Formula & Symmetry & System & Functional & Remark & Result & experiment \\
\hline
Hf2Mn3Ga & R-3m & +0.5% biaxial strain in the (0001) plane & DFT-PBEsol & - & volume 14.1 Å³ per atom & - \\
tetragonal Cd$_2$SeTe & I$\bar{4}$2d & - & PET-OMAD-S (machine-learned potential) & without LO-TO splitting & highest optical phonon frequency at Γ 181 cm^-1 & - \\
Au2CuPd2Sn & R3m & - & PET-MAD-S 1.6 (machine-learned potential) & - & volume 17.5 Å³ per atom & - \\
Hf2TiN2 & R3m & - & DFT-PBEsol & - & N(E) within ~0.2 eV of E$_F$ 0.703 states/eV per atom; C$_{11}$ 331.6 GPa; C$_{12}$ 100.7 GPa; C$_{13}$ 134.2 GPa; C$_{33}$ 387.4 GPa; C$_{44}$ 19.32 GPa & - \\
rhombohedral NaGaH & R$\bar{3}$m & - & DFT-HSE06 & - & calculated VBM–CBM gap 0.39 eV & - \\
Cs2Cd2SSe2 & C2/m & +2% biaxial strain in the (100) plane & GW (G0W0@r²SCAN) & - & calculated VBM–CBM gap 2.65 eV & - \\
cubic Ca$_6$ZrS$_8$ & Fm$\bar{3}$m & - & DFT-r2SCAN & - & E$_f$ -2.36 eV per atom & - \\
hexagonal Cu$_6$ZnGe & P$\bar{6}$m2 & - & DFT-r2SCAN & - & N(E) within ~0.2 eV of E$_F$ 0.285 states/eV per atom & - \\
Ti3SnC & Pm-3m & - & rSCAN & - & N(E) within ~0.2 eV of E$_F$ 1.133 states/eV per atom & - \\
trigonal Sr$_2$TeI$_2$ & P$\bar{3}$m1 & +1% biaxial strain in the (0001) plane & vdW-DF-cx & - & volume 41.6 Å³ per atom & - \\
trigonal SrAg$_2$Se$_2$ & P$\bar{3}$m1 & - & DFT-HSE06 & - & C$_{13}$ 33.03 GPa; C$_{33}$ 79.81 GPa; C$_{44}$ 17.50 GPa; VRH Poisson's ratio 0.314; aggregate compressional wave velocity V$_P$ 3.565 km/s; transverse wave speed c$_T$ in a polycrystalline solid 1.855 km/s & - \\
rhombohedral In$_2$SeS & R3m & - & GAM & doubtful & mean clamped-ion dielectric constant 6.897; mean long-wavelength refractive index 2.626 & - \\
rhombohedral In$_3$GaAsSb$_3$ & R3m & - & DFT-PBEsol & - & E$_f$ -0.09 eV per atom & - \\
Hf2Ta2C3N & Pmmm & - & PET-OMat-S (machine-learned potential) & - & volume 11.7 Å³ per atom & - \\
orthorhombic AgLaY & Cmcm & - & DFT-r2SCAN & - & ρ(300 K) 73.5 micro-ohm cm & - \\
tetragonal LuScCu$_2$O$_2$Te$_2$ & P4mm & on the lattice of LuScCu2O2Se2 & DFT-HSE06 & without LO-TO splitting & highest optical phonon frequency at Γ 569 cm^-1 & - \\
trigonal HfSSe & P3m1 & -4.5% biaxial strain in the (0001) plane & r²SCAN+D3(BJ) & - & strain perpendicular to the (0001) plane 1.794 % & - \\
tetragonal MoWO$_4$ & P$\bar{4}$2$_1$m & - & PBEsol+DMFT & - & largest long-lived d-shell local moment in the paramagnetic state 0.221 μB; largest equal-time local magnetic moment of any d shell 1.639 μB; quasiparticle mass enhancement factor m*/m$_b$ 1.229 & - \\
cubic LiPd$_2$H & Fd$\bar{3}$m & - & optB88-vdW & - & Hill-averaged shear modulus G$_H$ 8.54 GPa; Hill Young's modulus E$_H$ 24.65 GPa; C$_{11}$ 81.91 GPa; C$_{12}$ 68.32 GPa; C$_{44}$ 9.94 GPa; VRH Poisson's ratio 0.444 & - \\
Cd4HgS3Te2 & R3m & - & optB86b-vdW & doubtful: it includes the strain energy of another functional's geometry & E$_f$ -0.43 eV per atom & - \\
AlB2-type zirconium diboride & - & -0.5% biaxial strain in the (10-10) plane & MACE-MPA-0 (machine-learned potential) & - & volume 10.4 Å³ per atom & unstrained ZrB2 (P6/mmm): volume = 10.18 Å³/atom (diffraction) \\
orthorhombic Mo$_3$Ru$_4$Al & Cmmm & - & AM05 & doubtful: it includes the strain energy of another functional's geometry & E$_f$ -0.15 eV per atom & - \\
rhombohedral LaZrN$_2$ & R$\bar{3}$m & on the lattice of YZrN2 & DFT-PBEsol & - & N(E) within ~0.2 eV of E$_F$ 0.229 states/eV per atom; mean Fermi speed 8.198 10⁵ m/s; direction-averaged Drude plasma frequency 5.844 eV; bare in-plane plasma frequency ω$_p$,ab 5.599 eV; ω$_p$ ∥ c 6.305 eV; mean ρ$_0$ × λ over crystal directions 12.44 10⁻¹⁶ Ω m² & - \\
Sb4Se3 & R-3m & -2% uniaxial strain along [1-100] & r²SCAN+D3(BJ) & - & strain energy per atom 2.156 meV atom⁻¹; uniaxial stress (tension positive) -1.208 GPa & - \\
monoclinic Ag$_2$Te$_2$Se & C2/m & - & DFT-HSE06 & - & volume 26.3 Å³ per atom & - \\
hexagonal TiAu$_5$ & P$\bar{6}$2m & on the lattice of ScAu5 & DFT-PBEsol & doubtful: the average over energy may be far from the value at the Fermi level itself, and can even change the other way & N(E) within ~0.2 eV of E$_F$ 0.686 states/eV per atom & - \\
orthorhombic Rb$_4$Au$_4$Se$_2$TeS & Imm2 & at 6 GPa & DFT-PBEsol & without LO-TO splitting & highest optical phonon frequency at Γ 359 cm^-1 & - \\
orthorhombic Y$_2$PdAg & Amm2 & - & PET-OMat-S (machine-learned potential) & - & volume 23.7 Å³ per atom & - \\
tetragonal BaZn$_2$GeAl & I4mm & - & DFT-r2SCAN & - & lowest ω$_{opt}$(Γ) (< 0 if imaginary) 70.49 cm^-1 & - \\
rhombohedral VMo$_2$N$_3$ & R32 & - & DFT-r2SCAN & - & E$_f$ -0.75 eV per atom & - \\
tetragonal AuInSn$_2$ & P4mm & - & DFT-PBEsol & - & E$_f$ -0.07 eV per atom & - \\
monoclinic VCrTi$_2$Ta$_2$C$_6$ & C2 & - & PBEsol+SOC & - & calculated VBM–CBM gap 0.00 eV & - \\